Computed values

At the r2SCAN level, trigonal sodium hexafluoroiridate(IV) [P-31m, #162] shows a mean atomic volume of 13.2 Å^3/atom. Experiment gives C16H30Si2 (P-1) a volume of 9.78 Å³/atom (178 K, diffraction). According to rVV10, triclinic C16H30Si2 [P-1, #2] (remark: doubtful: two programs disagree under rVV10) has a mean atomic volume of 9.0 Å^3/atom. At the rVV10 level, triclinic C10H16O5 [P1, #1] (at 2 GPa) (remark: doubtful: the cell isn't fully relaxed) shows a mean atomic volume of 7.3 Å^3/atom. At the PBEsol level, tetragonal SrAgO2 [P4/mmm, #123] shows a mean atomic volume of 14.6 Å^3/atom.